Calculated properties

According to PBEsol, Sn$_2$GeSi$_2$ [R$\bar{3}$m] (+0.8% isotropic strain within the (0001) plane) has a volume of 26 Å³ per atom. At the MEAM (force field) level, L12 Fe$_3$Pt (-3% isotropic strain within the (111) plane) shows a volume of 12 Å³ per atom. Measurements on unstrained Fe3Pt (Pm-3m) find a volume of 14.49 Å³/atom (diffraction). At the optB88-vdW level, BaAu$_2$In [R$\bar{3}$m] shows a volume of 28 Å³ per atom. According to PET-OMat-S (machine-learned potential), InGa$_2$P$_2$As [I$\bar{4}$m2] (under 6 GPa pressure) has a volume of 22 Å³ per atom. According to PBEsol, NbTaSi2C4 [P3m1] (-2.4% uniaxial strain along [11-20]) has a volume of 12 Å³ per atom. According to PET-MAD-S 1.6 (machine-learned potential), NaMg2AlSe4 [I-42m] has a volume of 26 Å³ per atom. At the HISS level, SnGeO4 [P-421m] shows a volume of 10 Å³ per atom. According to PET-MAD-S 1.6 (machine-learned potential), Ta2WGe2Si4 [C222] has a volume of 14 Å³ per atom.